Computed values

* ScSbSeTe2, sheet: HSEsol calculated minimum vertical band gap 1.537 eV
* PbO (No. 31): PBE+D3(BJ) ρ_calc 9.821 g/cm³, mean distance to the closest neighbouring atom 2.253 Å, a 3.533 Å; vs measured: PbO (litharge, α, P4/nmm): density = 9280 kg/m³
* In4Ga2As3Sb3 (No. 38), at 6 GPa: DFT-PBEsol a 15.76 Å, lattice constant b 5.502 Å, c-axis length 5.992 Å, ρ_calc 7.599 g/cm³, mean distance to the closest neighbouring atom 2.718 Å, minimum first-shell coordination distance d_min of Sb 2.679 Å
* CaTiMoO6 (No. 149): MACE-MPA-0 (machine-learned potential) V/N 13.1 Å^3/atom
* InB5N6 (P-62m): r2SCAN+D3(BJ) calculated minimum vertical band gap 2.876 eV
* ordered NiGe0.25Si0.75 (No. 146), -2.4% biaxial strain in the (0001) plane: DFT-r2SCAN V/N 11.3 Å^3/atom
* Cd3ZnTe4 (Cm): DFT-r2SCAN a 16.90 Å, lattice constant b 4.547 Å, c-axis length 7.882 Å, ρ_calc 5.652 g/cm³, mean distance to the closest neighbouring atom 2.746 Å, β (conventional cell) 117.7 deg
* ordered Hf0.5Zr0.5O2 (No. 59), +1.5% biaxial strain in the (001) plane: DFT-PBEsol (remark: doubtful) hole effective mass mh* harmonically averaged over directions 1.424 m₀
* BiSbTe3 (Cc): DFT-PBEsol V/N 32.2 Å^3/atom
* shandite Ni3Pb2S2: DFT (LDA) E_f -0.41 eV per atom
* GaAl2N3 (No. 71), +0.8% uniaxial strain along [100]: DFT-PBEsol static dielectric constant κ 26.2
* Pb2WMoO8 (No. 82), -1.5% biaxial strain in the (100) plane: DFT-PBE E_strained − E_unstrained 1.973 meV per atom, direction-averaged in-plane stress σip (positive for tension) -1.223 GPa
* BaMgC2O6 (No. 166): PBE+D3 average electron effective mass 0.98 m₀
* ordered W0.25Mo0.75S2 (No. 44), +2.4% biaxial strain in the (010) plane, other dimensions held: PBE+D3(BJ) mean distance to the closest neighbouring atom 2.417 Å, minimum first-shell coordination distance d_min of S 2.414 Å, maximum first-shell bond length around sulfur 2.426 Å
* rock-salt CdO, +1.6% uniaxial strain along [110]: DFT-PBEsol E_strained − E_unstrained 1.261 meV per atom, σ_uniaxial (tensile > 0) 1.930 GPa
* ilmenite-type MgSiO3: MACE-MPA-0 (machine-learned potential) V/N 9.0 Å^3/atom; vs measured: volume = 8.75 Å³/atom (diffraction)
* zinc-blende GaAs (No. 216), -1.5% biaxial strain in the (001) plane: rSCAN calculated band gap Eg 0.99 eV; vs measured: unstrained GaAs (zincblende, F-43m): band gap = 1.4 eV
* L12 Pd3Au: DFT-PBE ρ_calc 13.45 g/cm³, mean distance to the closest neighbouring atom 2.825 Å, a 3.995 Å, ⟨dNN⟩ (Pd site, 12-fold coordination) 2.825 Å
* RuCu4 (No. 166): PET-OMat-S (machine-learned potential) E_f 0.12 eV per atom
* TlPbI3 (Pm-3m): DFT-PBEsol hole effective mass mh* harmonically averaged over directions 0.137 m₀
* Li2TaSbO6 (P4/m): DFT-PBE V/N 11.6 Å^3/atom
* Si3Ge2Sn (No. 156), +1.2% biaxial strain in the (0001) plane: DFT (LDA) (remark: doubtful: the gap is so narrow that the bands may be crossed or inverted) calculated minimum vertical band gap 0.062 eV
* Ga2B3P5 (No. 44): DFT-PBEsol maximum first-shell bond length around phosphorus 2.046 Å
* Ca2In2O5 (Ima2): DFT-r2SCAN E_f -2.38 eV per atom
* NaBO2 (No. 14): SevenNet-l3i5 (machine-learned potential) bulk modulus K 38 GPa
* CaSc2HfO6 (No. 123): SevenNet-0 (machine-learned potential) E_f -2.82 eV per atom
* AgBGe (P63/mmc): DFT-PBEsol V/N 14.7 Å^3/atom
* In2GaAlO6 (No. 146): SevenNet-l3i5 (machine-learned potential) Voigt–Reuss–Hill shear modulus 77.76 GPa, E_VRH 201.1 GPa, C11 317.4 GPa, C12 143.8 GPa, C13 86.24 GPa, C33 228.6 GPa
* AgW2O6 (No. 225): DFT-r2SCAN (remark: doubtful: it includes the strain energy of another functional's geometry) E_f -1.92 eV per atom
* MgCd3SSe3 (No. 160), +3.6% shear strain between [1-100] and [11-20]: DFT-PBEsol hole effective mass mh* harmonically averaged over directions 0.267 m₀, E_strained − E_unstrained 2.009 meV per atom, shear stress τ 0.665 GPa
* TiNb2TaO8 (No. 6): SevenNet-0 (machine-learned potential) bulk modulus K 184 GPa
* CuZn2O3 (No. 156): SevenNet-0 (machine-learned potential) (remark: without LO-TO splitting) highest-frequency Γ mode without LO–TO splitting 518 1/cm